Simulation summary

[r²SCAN+rVV10 on rescaled PBEsol geometries] AlRu(401) (#221), unreconstructed, vicinal to Al-ended (100), lowest-energy edge termination in PBEsol at midway chemical potentials, whose least coordinated atom is Al with 6 neighbours, with 0.5 more Al atoms per period than the crystal and its terraces would have (remark: not checked against measurements): E_vac − EF = 3.72 eV
[r²SCAN+rVV10 on rescaled PBEsol geometries] CoSi2(335), structure: fluorite (C1), reconstruction: none, vicinal to: (111), terrace termination: full Si-Co-Si layer, edge termination: third lowest in PBEsol energy at mid-range μ, least coordinated atom: Co (CN 4), Si deficiency relative to bulk and terraces: 1 per period (remark: not checked against measurements): E_vac − EF = 4.74 eV
[LDA on rescaled PBEsol geometries] Ru (P63/mmc), (40-43) surface, unreconstructed, terrace ending in a close pair of planes, vicinal to (10-11), second lowest-energy edge termination in PBEsol, whose least coordinated atom is Ru with 6 neighbours (remark: not checked against measurements): E_vac − EF = 5.07 eV [lab value: Ru (hcp, P63/mmc): work function 4.52 eV (photoelectric)]
[r²SCAN+rVV10//rev-vdW-DF2] IrSi(001) (#62), outer planes as cut: Si/Ir/Ir/Si at depths of 0.0/0.9/1.4/2.3 Å, axes: 5.6 × 3.3 × 6.3 Å (remark: not checked against measurements): E_vac − EF = 4.90 eV [lab value: IrSi (Pnma): work function 5.08 eV (photoemission in UHV)]
[LDA on rescaled PBEsol geometries] Cu (#225), (9 9 -1) surface, off-cut from (110), not reconstructed (remark: not checked against measurements): E_vac − EF = 4.79 eV
[rev-vdW-DF2] NiSi(001) (#62), outer planes as cut: Si/Ni/Ni/Si at depths of 0.0/0.6/1.3/1.9 Å, axes: 5.2 × 3.4 × 5.6 Å (remark: not checked against measurements): E_vac − EF = 4.72 eV [lab value: NiSi (Pnma): work function 4.82 eV]
[r²SCAN+rVV10] bare cubic TaN(100), distorted (remark: the thin slab distorts; the surface is metastable, as it has a lower form): E_vac − EF = 3.34 eV
[DFT-PBEsol] NiSi2, (110) surface, fluorite structure, unreconstructed, terrace ending in a whole Si-Ni-Si layer, vicinal to (111), third lowest-energy edge termination in PBEsol at midway chemical potentials, whose least coordinated atom is Si with 3 neighbours, with 1 more Si atom per period than the crystal and its terraces would have (remark: not checked against measurements): E_vac − EF = 4.89 eV
[rev-vdW-DF2] TiSi2(110) (#70), outer planes as cut: Ti2/Si2/Si2/Ti2 at depths of 0.0/0.7/1.4/2.1 Å, axes: 4.8 × 8.3 × 8.5 Å (remark: not checked against measurements): E_vac − EF = 3.61 eV [lab value: TiSi2 (Fddd): work function 4.53 eV (photoemission in ultrahigh vacuum)]
[RPBE on rescaled PBEsol geometries] W (#229), (7 7 -2) surface, off-cut from (110), not reconstructed (remark: not checked against measurements): E_vac − EF = 4.38 eV
[LDA on rescaled PBEsol geometries] Co(0001) (#194), without surface reconstruction (remark: not checked against measurements): E_vac − EF = 5.39 eV [lab value: Co (hcp, P63/mmc): work function 5.1 eV ((0001) face, 300 K, photoemission)]
[LDA on rescaled PBEsol geometries] TiN(332) (#225), unreconstructed, vicinal to N-terminated (111), second most stable step-edge termination (PBEsol, mid-range chemical potentials), lowest-coordinated atom 2-fold N, excess of 0.33 N atoms per period relative to bulk plus terraces (remark: not checked against measurements): E_vac − EF = 7.40 eV [lab value: TiN (Fm-3m): work function 4.7 eV]
[RPBE] pseudomorphic double layer of copper on the (111) surface of iridium (remark: the added element's arrangement is assumed): E_vac − EF = 4.32 eV
[r²SCAN+rVV10//rev-vdW-DF2] HfSi(101) (#62), outer planes as cut: Si/Si/HfSi/Hf at depths of 0.0/0.8/1.2/2.3 Å, axes: 6.9 × 3.8 × 5.2 Å (remark: not checked against measurements): E_vac − EF = 5.09 eV
[LDA on rescaled PBEsol geometries] MoSi2, (3 2 -1) surface, C11b structure, unreconstructed, vicinal to (110), lowest-energy edge termination in PBEsol at midway chemical potentials, whose least coordinated atom is Si with 5 neighbours, stoichiometric (remark: not checked against measurements): E_vac − EF = 4.54 eV
[r²SCAN+rVV10//rev-vdW-DF2] AlCu(100) (#12), outer planes as cut: Cu/Al/Al/Cu at depths of 0.0/0.1/0.5/1.3 Å, axes: 12.1 × 4.1 × 6.9 Å (remark: not checked against measurements): E_vac − EF = 4.08 eV
[RPBE//rev-vdW-DF2] VSi2(10-12) (#180), outer planes as cut: VSi/Si/Si2/Si at depths of 0.0/0.4/0.8/1.3 Å (remark: not checked against measurements): E_vac − EF = 4.26 eV [lab value: VSi2 (P6222): work function 3.2 eV (298 K)]
[optB88-vdW//rev-vdW-DF2] Al3Ta (I4/mmm), (101) surface, outer planes as cut: Al/Al/Al/Ta at depths of 0.0/0.9/1.8/2.6 Å, axes: 3.8 × 3.8 × 8.6 Å (remark: not checked against measurements): E_vac − EF = 4.76 eV [lab value: Al3Ta (phase not stated): work function 3 eV (1500 K, approximate)]
[r²SCAN+rVV10] Ta(110) under 1.5% of biaxial tension: E_vac − EF = 4.93 eV
[rev-vdW-DF2] ZrSi2 (Cmcm), (131) surface, outer planes as cut: Zr/Si/Si/Zr at depths of 0.0/0.1/1.9/2.0 Å, axes: 3.7 × 14.8 × 3.7 Å (remark: not checked against measurements): E_vac − EF = 3.60 eV [lab value: ZrSi2 (Cmcm): work function 4.1 eV]
[RPBE//rev-vdW-DF2] Ni2Al3 (P-3m1), (10-11) surface, outer planes as cut: Al/Al2/Ni/Ni at depths of 0.0/0.1/1.4/1.5 Å, axes: 4.0 × 4.0 × 4.9 Å (remark: not checked against measurements): E_vac − EF = 3.60 eV
[RPBE//rev-vdW-DF2] WAl5 (P6322), (10-11) surface, outer planes as cut: W/Al/W/Al at depths of 0.0/0.3/0.6/0.9 Å (remark: not checked against measurements): E_vac − EF = 3.82 eV
[r²SCAN+rVV10] Ag(100) surface: E_vac − EF = 4.29 eV
[rev-vdW-DF2] Al3Nb(112) (#139), axes: 3.8 × 3.8 × 8.6 Å (remark: not checked against measurements): E_vac − EF = 4.45 eV
[r²SCAN+rVV10//rev-vdW-DF2] RhSi(001) (#62), outer planes as cut: Si/Rh/Rh/Si at depths of 0.0/0.9/1.5/2.5 Å, axes: 5.6 × 3.1 × 6.4 Å (remark: not checked against measurements): E_vac − EF = 4.86 eV
[optB88-vdW//rev-vdW-DF2] Al3Zr(112) (#139), outer planes as cut: Al2/Zr/Al/Al2 at depths of 0.0/0.6/0.7/1.3 Å, axes: 4.0 × 4.0 × 17.3 Å (remark: not checked against measurements): E_vac − EF = 4.29 eV [lab value: Al3Zr (phase not stated): work function 3.31 eV (1400 K, approximate)]
[RPBE on rescaled PBEsol geometries] Mo (#229), (6 5 -1) surface, off-cut from (110), not reconstructed (remark: not checked against measurements): E_vac − EF = 4.24 eV
[rev-vdW-DF2] TiSi(100) (#62), outer planes as cut: Si/Ti/Ti/Si at depths of 0.0/0.9/1.8/2.7 Å, axes: 6.5 × 3.6 × 5.0 Å (remark: not checked against measurements): E_vac − EF = 4.89 eV
[r²SCAN+rVV10 on rescaled PBEsol geometries] WSi2, (4 3 -3) surface, C11b structure, unreconstructed, vicinal to (110) (remark: not checked against measurements): E_vac − EF = 4.31 eV
[RPBE//rev-vdW-DF2] AlNi(100) (#221), outer planes as cut: Ni/Al/Ni/Al at depths of 0.0/1.4/2.9/4.3 Å (remark: not checked against measurements): E_vac − EF = 4.49 eV [lab value: AlNi (Pm-3m): work function 4.8 eV (single crystal, (110) face)]
[r²SCAN+rVV10] graphene under 3% of biaxial tension: E_vac − EF = 4.52 eV
[DFT-PBEsol] Pt(110) surface: E_vac − EF = 5.30 eV